TiCl$_4$ (No. 14) by r2SCAN+rVV10 → volume 28.7 Å³/atom [experiment: volume 29.62 Å³/atom (150 K, diffraction)]
Zr$_4$TaAl$_3$ (No. 140) by r²SCAN → volume 19.9 Å³/atom
LaMgPt4Al2 (R-3m) by r²SCAN → volume 17.9 Å³/atom
BaHg$_2$F$_6$ (No. 162) by r²SCAN → volume 19.2 Å³/atom
RbPbVS$_4$ (No. 11) by r2SCAN+rVV10 → volume 27.2 Å³/atom
NaGdGeO4 (Pnma) by r²SCAN → volume 14.2 Å³/atom
NH$_4$AlBP$_2$O$_8$(OH) (No. 14) by r²SCAN → volume 9.3 Å³/atom [experiment: volume 9.30 Å³/atom (295 K, diffraction)]
Y$_3$NbCo$_8$ (No. 160) by r²SCAN → volume 14.7 Å³/atom
Pb$_2$I$_3$Cl (No. 164) by r2SCAN+rVV10 → volume 40.5 Å³/atom
Np$_2$AuSb$_4$ (No. 115) by r2SCAN+rVV10 → volume 26.8 Å³/atom
Ba$_2$MnPuO$_6$ (No. 225) by r2SCAN+U → volume 14.2 Å³/atom
P2-NaCoO2 (P63/mmc) by r2SCAN+U → volume 9.3 Å³/atom
U$_3$Np$_2$P$_2$ (No. 12) by r²SCAN → volume 19.7 Å³/atom
Sr$_2$AgSn$_5$ (No. 107) by r²SCAN → volume 29.8 Å³/atom
Sr$_2$Ca$_6$Pd (No. 225) by r²SCAN → volume 42.0 Å³/atom
CuPt-ordered InGaSb$_2$ (No. 160) by r2SCAN+rVV10 → volume 31.6 Å³/atom